First-principles data

1. Cs2KCl3 (space group P-3m1): r2SCAN+rVV10 nearest-neighbour bond length d(K–Cl) 3.18 Å, nearest-neighbour bond length d(Cs–Cl) 3.43 Å
2. Sr5SnSe6 (space group C2/m): r2SCAN+rVV10 ΔH<sub>f</sub> -2.05 eV per atom
3. Ta<sub>2</sub>VIr (space group P4<sub>2</sub>/mmc): r2SCAN resistivity–mean free path product along the worst axis 17.2 ×10⁻¹⁶ Ω m²
4. Ba<sub>4</sub>AgAu (space group P4/mmm): r2SCAN lightness (L*) 71, color coordinate a* 3, colour coordinate b* 39, chroma C* 39
5. Ba<sub>2</sub>MnS<sub>3</sub> (space group Cmcm): HSE06 theoretical minimum direct band gap 2.63 eV
6. SrMg<sub>14</sub>NiO<sub>16</sub> (space group Pmmm): r2SCAN+U ΔH<sub>f</sub> -2.84 eV per atom
7. Sc3AgGa2 (space group P4/mmm): r2SCAN elastic stiffness C11 108 GPa, elastic stiffness C12 63.8 GPa, elastic stiffness C13 84.5 GPa, elastic stiffness C33 91.5 GPa, elastic stiffness C44 65.8 GPa, elastic stiffness C66 59.3 GPa
8. La6Ge2TeSe3 (space group C2/m): r2SCAN+rVV10 nearest-neighbour bond length d(La–Ge) 3.01 Å, nearest-neighbour bond length d(La–Se) 3.03 Å, nearest-neighbour bond length d(La–Te) 3.20 Å
9. SrCaZn<sub>2</sub>In<sub>2</sub> (space group P-3m1): r2SCAN number of 3d electrons per zinc atom in filled states 10, normalized first moment of the occupied Zn 3d projected density of states about E<sub>F</sub> -7.33 eV, number of 5s electrons per indium atom in filled states 1.6, normalized first moment of the occupied In 5s projected density of states about E<sub>F</sub> -5.58 eV, number of 5p electrons per indium atom in filled states 3.4, normalized first moment of the occupied In 5p projected density of states about E<sub>F</sub> -1.76 eV
10. CsHS<sub>2</sub>O<sub>6</sub>F<sub>2</sub> (space group C2/c): r2SCAN electron density-of-states effective mass 0.57 m0, conduction-band effective DOS at 300 K 1.1e+19 per cm³, CB1–CB2 separation 1.40 eV, hole effective mass m<sub>h</sub>* 18 m0, hole density-of-states effective mass 15 m0, effective density of states at the valence band edge at 300 K 1.5e+21 per cm³
11. V<sub>2</sub>MoTe<sub>5</sub>Se (space group Cm): r2SCAN+rVV10 E<sub>hull</sub> 134 meV per atom, E<sub>coh</sub> 3.86 eV per atom, crystal density 6.73 g/cm3, formation energy with SOC -0.403 eV per atom
12. K2TeF6 (space group P42/mnm): r2SCAN shifted to the HSE06 gap static refractive index n(0) 1.51, ε<sub>∞</sub> 2.28, refractive index at a wavelength of 589 nm 1.53, double refraction at long wavelengths 0.014, birefringence Δn at 589 nm 0.012, Abbe number V<sub>d</sub> 30
13. LaZrRh<sub>2</sub> (space group P4/mmm): r2SCAN number of 5d electrons per lanthanum atom in filled states 2.2, normalized first moment of the occupied La 5d projected density of states about E<sub>F</sub> -2.27 eV, number of 4f electrons per lanthanum atom in filled states 0.2, normalized first moment of the occupied La 4f projected density of states about E<sub>F</sub> -1.79 eV, number of 4d electrons per zirconium atom in filled states 2.8, normalized first moment of the occupied Zr 4d projected density of states about E<sub>F</sub> -3.05 eV
14. Sr<sub>4</sub>MgIn (space group P4/mmm): r2SCAN nearest-neighbour bond length d(Sr–In) 3.51 Å, nearest-neighbour bond length d(Sr–Mg) 3.61 Å
15. AgAu(CN)<sub>4</sub> (space group P2/c): HSE06 theoretical minimum direct band gap 4.21 eV, theoretical band gap in the presence of spin-orbit coupling 3.99 eV, theoretical minimum direct band gap with spin-orbit coupling 4.11 eV
16. SrMnC (space group P4/nmm): r2SCAN+rVV10 ε<sub>2</sub>^inter(3 eV) 5.4, ε<sub>2</sub>^inter(5 eV) 5.1
17. C<sub>18</sub>H<sub>10</sub>F<sub>8</sub> (space group P-1): r2SCAN+rVV10 effective mass of conduction electrons along a direction inclined 10° to the reciprocal lattice vector a* 12 m0, electron effective mass at 2° from [011] 30 m0
18. Na<sub>2</sub>AgUCl<sub>8</sub> (space group P2/m): r2SCAN+U electron density-of-states effective mass 18 m0, conduction-band effective DOS at 300 K 1.9e+21 per cm³, energy of the next same-spin conduction band above the lowest conduction band 0.00 eV, hole effective mass m<sub>h</sub>* 2.7 m0, hole density-of-states effective mass 5.0 m0, effective density of states at the valence band edge at 300 K 2.8e+20 per cm³
19. LiCaCeCl<sub>6</sub> (space group P-31c): r2SCAN+U mean atomic volume 26.6 A^3/atom
20. IrAu<sub>2</sub>Sn<sub>4</sub> (space group C2/m): r2SCAN bandwidth of hyperbolic dispersion 0.00 eV, average interband contribution to Im(ε) in the 800–2500 nm range 42
21. NbPtGa (space group P63/mmc): r2SCAN density of states at the Fermi level with spin-orbit coupling 0.55 per eV per atom
22. CdMnAl<sub>4</sub>Se<sub>8</sub> (space group P-4): r2SCAN+rVV10 maximum spin moment within an atomic sphere 4.32 Bohr magnetons
23. BaMgMnS<sub>3</sub> (space group Cmcm): HSE06 theoretical minimum direct band gap 2.92 eV
24. K<sub>2</sub>Dy<sub>4</sub>Cu<sub>4</sub>Se<sub>9</sub> (space group C2/m): r2SCAN b-axis electron effective mass 0.27 m0, a-axis electron effective mass 1.0 m0
25. Tl<sub>5</sub>LaCl<sub>8</sub> (space group I-4): r2SCAN + spin-orbit coupling r2SCAN band gap with spin-orbit coupling 3.47 eV
26. Ce2SeBr2 (space group R-3m): r2SCAN+rVV10 E<sub>hull</sub> 0.0 meV per atom, E<sub>coh</sub> 4.91 eV per atom, crystal density 5.60 g/cm3
27. LaYPtCu (space group Amm2): r2SCAN nearest-neighbour bond length d(Pt–Cu) 2.78 Å, nearest-neighbour bond length d(Y–Cu) 2.96 Å, nearest-neighbour bond length d(La–Pt) 3.00 Å
28. Ti<sub>4</sub>Pd<sub>3</sub>Zn<sub>2</sub> (space group P-3m1): r2SCAN ε<sub>2</sub>^inter(0.5 eV) 73, ε<sub>2</sub>^inter(0.75 eV) 62, ε<sub>2</sub>^inter(1 eV) 45, ε<sub>2</sub>^inter(1.25 eV) 30, ε<sub>2</sub>^inter(1.5 eV) 27, ε<sub>2</sub>^inter(2 eV) 18
29. NaCa4(BO3)3 (space group Ama2): r2SCAN average Bader volume per Na atom 9.2 Å3, average Bader volume per Ca atom 11.2 Å3, average Bader volume per B atom 1.6 Å3, average Bader volume per O atom 14.9 Å3
30. Ti<sub>2</sub>PtZn<sub>2</sub> (space group I4/mmm): r2SCAN optical dielectric constant (real part, 633 nm) 1.3, imaginary relative permittivity (2nk) at 633 nm 21
31. C<sub>18</sub>H<sub>8</sub>B<sub>2</sub>N<sub>4</sub>O<sub>4</sub> (space group P-1): r2SCAN+rVV10 shifted to the HSE06 gap n (λ = 589 nm, E at 14° to c) 0.92, principal refractive index at 589 nm (35° from a) 1.95, real part of the refractive index at 589 nm with the electric field 50° off the b axis 2.05
32. BN (space group Fmm2): r2SCAN+rVV10 slope of E<sub>g</sub> versus pressure -154 meV/GPa, theoretical hydrostatic deformation potential of the gap (dE_g/dlnV) 5.36 eV, theoretical V(∂E<sub>g</sub>^dir/∂V) 0.17 eV, bulk modulus of elasticity 34.9 GPa; vs observed: BN (4-coordinate): bulk modulus = 369 GPa; BN (P63/mmc): pressure slope of the gap = -36 meV/GPa (for the indirect gap, from the optical absorption edge)